| formula | space group | case | method | result | measured |
|---|---|---|---|---|---|
| orthorhombic CuDyS2 | Pnma, #62 | - | r2SCANh | mass density 5.83 g cm⁻³; E_hull (compound itself excluded from the hull) -12 meV per atom | - |
| monoclinic Cr2KF5 | P2_1/m, #11 | - | r2SCAN+U+rVV10 | magnetic moment per atom 0.00 μB/atom | - |
| LiLaSnP2 | P21/m | - | r²SCAN | mass density 4.19 g cm⁻³; E_hull (compound itself excluded from the hull) 47 meV per atom; cohesive energy Ec 4.04 eV/atom | - |
| ZnCoMnTe3 | Imm2 | transition: Néel | r2SCAN linear response, mean field | mean-field Néel temperature T_N from linear-response theory 309 K | - |
| rhombohedral LiSbBr6 | R-3, #148 | - | r2SCAN+rVV10 | volume 28.3 Å³/atom | - |
| hexagonal BaTiS3 (barium titanium sulfide) | P6_3mc, #186 | - | r2SCAN+rVV10 | volume 22.9 Å³/atom | BaTiS3 (P63/mmc): volume 22.92 Å³/atom (diffraction) |
| cubic Ni4MgCa | F-43m, #216 | - | GGA-PBEsol | formation energy per atom -0.19 eV/atom | - |
| cubic In2Pd3RhSm2 | Pn-3m, #224 | - | GGA-PBE | formation energy per atom -0.71 eV/atom | - |